cubic SrNbO$_{3}$
functional: PBE
a: 4.062 Å
ρ: 5.660 g/cm3
mean NN distance: 2.200 Å
expt.: a = 4.02 Å (cubic perovskite)

Mg$_{10}$Al$_{3}$Sn (Cm)
functional: PBE
ρ: 2.385 g/cm3
mean NN distance: 2.892 Å
a: 15.75 Å
b lattice parameter: 6.070 Å
cell length c: 7.234 Å
∠(a, c) of the conventional cell: 117.0 °

AgCu2Sn (P-6m2)
functional: LDA
formation enthalpy: 0.24 eV atom⁻¹

ordered Ta$_{0.5}$Nb$_{0.5}$C (Cm)
functional: PBEsol
formation enthalpy: -0.66 eV atom⁻¹

rhombohedral BN
functional: rVV10
Hill-averaged shear modulus G$_{H}$: 93.47 GPa
polycrystalline Young's modulus (Hill): 228.2 GPa
elastic stiffness coefficient c$_{11}$: 867.2 GPa
elastic stiffness coefficient c$_{12}$: 188.6 GPa
elastic stiffness coefficient c$_{13}$: -0.93 GPa
expt.: BN (cubic, F-43m): shear modulus 409 GPa (isotropic average); BN (phase not stated): Young's modulus 83 GPa (ceramic, hot pressed, about 5% porosity)

LuInSi$_{2}$O$_{7}$ (C2)
functional: MACE-MPA-0 (machine-learned potential)
formation enthalpy: -2.93 eV atom⁻¹

Mn$_{6}$Cu$_{5}$Zn$_{2}$ (I-42m)
functional: PBE
maximum spin magnetic moment on a single atom: 3.000 Bohr magnetons

In$_{2}$Ga$_{2}$N$_{3}$F$_{3}$ (R3)
functional: PET-MAD-S 1.6 (machine-learned potential)
remark: without LO-TO splitting
highest Γ-point phonon frequency: 761 cm-1